Compound & Symmetry & Theory & Mean atomic volume [Å^3/atom] & measured \\
\hline
Ag2Se & P4212 & r2SCAN+D4 & 22.5 & Ag2Se (P212121): volume 19.86 Å³/atom (290 K, diffraction) \\
MnCr$_3$Te$_6$ & R$\bar{3}$, rhombohedral & DFT-PBE & 25.6 & - \\
Pt$_2$Xe$_3$F$_{14}$ & P$\bar{1}$, triclinic & r2SCAN+D4 & 19.4 & - \\
KC$_8$Br & P2$_1$/m, monoclinic & r2SCAN+rVV10 & 14.1 & - \\
strontium orthotellurate (Sr$_3$TeO$_6$) & P2$_1$/c, monoclinic & DFT-PBE & 15.3 & Sr3TeO6 (P-1): volume 14.36 Å³/atom (296 K, diffraction) \\
LiLaGe & Pnma, orthorhombic & DFT-HSE06 & 23.2 & - \\
Ra2ZnBi2 & Ibam & r2SCAN+rVV10 & 39.8 & - \\
Cs$_2$LiAlF$_6$ & Fm$\bar{3}$m, cubic & DFT-HSE06 & 15.6 & - \\